Calculated properties

| crystal | space group | theory | V/N [Å³/atom] | lab value |
|---|---|---|---|---|
| trigonal tin(IV) oxide | P3_221 | RPBE+D3 | 17 | SnO2 (P42/mnm): volume 11.92 Å³/atom (diffraction) |